AlCuGeSe4 (space group I-4) by DFT (PBEsol) → volume 22.7 Å³ per atom
Zn5MgO6 (space group Cm), under uniaxial strain of +2.4% in the [100] direction, other dimensions fixed by rigid-ion Morse (force field) → strain energy 4.207 meV/atom, σ (uniaxial, tension positive) 4.761 GPa
galena (PbS), under uniaxial strain of +2.4% in the [001] direction, other dimensions fixed by DFT (PBEsol) (remark: without LO-TO splitting) → ω_max(Γ) 75 1/cm; vs experimental value: unstrained PbS (Fm-3m): highest zone-centre phonon = 65 cm⁻¹ (at 300 K)
Pd2BaPAs (space group P4/mmm), ε_biax = +3% in the (001) plane, all other strains zero by DFT (PBEsol) → mean nearest-neighbour (NN) spacing 2.681 Å, distance from arsenic to the closest atom in its first coordination shell 2.561 Å, longest As bond length in the first coordination shell 2.634 Å
SnGe4SSe4 (space group C2/m), +1.5% biaxial strain in the (001) plane by PET-OMAD-S (machine-learned potential) → strain energy 3.029 meV/atom, average in-plane stress (σxx + σyy)/2 (tensile > 0) 1.464 GPa
VP2O7 (space group P21/c), -0.8% biaxial strain in the (001) plane by DFT (PBEsol) → total magnetic moment per atom 0.10 μ_B/atom
Nb2CuAl (space group Pmmm), +2% biaxial strain in the (001) plane by DFT (PBEsol) (remark: without LO-TO splitting) → ω_max(Γ) 341 1/cm
ordered Mo0.5W0.5Te2, 2D slab by DFT (PBEsol) → ionization energy 4.85 eV